Computed values

crystal	symmetry	system	experimental value	method	remark	top zone-centre optical mode [1/cm]
Ga6AsP2Sb3	C2/m	-	-	PBEsol	without LO-TO splitting	265
Cd4PbS3Se2	Imm2	-	-	PET-OMat-S+D3(BJ) (machine-learned potential)	without LO-TO splitting	276
Ag2Al2Se3Te	C2	-1% biaxial strain in the (001) plane	-	PBEsol	without LO-TO splitting	353
Hf2N2O	I4/mmm	-	-	r2SCAN	without LO-TO splitting	819
rhombohedral InSe	-	[1-100]–[11-20] shear strain: +3.38%	unstrained InSe (γ (3R), R3m): highest zone-centre phonon = 225 cm⁻¹ (single crystal, A1 nonpolar mode, Raman scattering)	HSE06+D3	without LO-TO splitting	230
GaCd3La4	R-3m	-	-	HSE06	without LO-TO splitting	119
PtRh3	Pm-3m	-	-	PBEsol	without LO-TO splitting	234
Te	P3121	-	highest zone-centre phonon = 142 cm⁻¹ (crystalline tellurium, Raman scattering)	optB88-vdW	without LO-TO splitting	126
LuScO2S	P4mm	-	-	PET-OMat-S (machine-learned potential)	without LO-TO splitting	578
SbNO	P32	-	-	PBEsol	without LO-TO splitting	825
HfMgO3	R3c	-	-	r2SCAN	without LO-TO splitting	774
BTe	P-3m1	-	-	SevenNet-0+D3(BJ) (machine-learned potential)	doubtful: it relaxed to a cell whose proportions differ from the given one's by over 8%; without LO-TO splitting	933
HfMn2GeN4	Cm	-	-	r2SCAN	not the ground state; without LO-TO splitting	834
Zr2Hf2C	P-3m1	-	-	HSE06	without LO-TO splitting	576
SnMg4SiO8	I-4	-	-	PBEsol	without LO-TO splitting	853
wolframite-type TaGaO4	-	-	-	B3LYP	without LO-TO splitting	832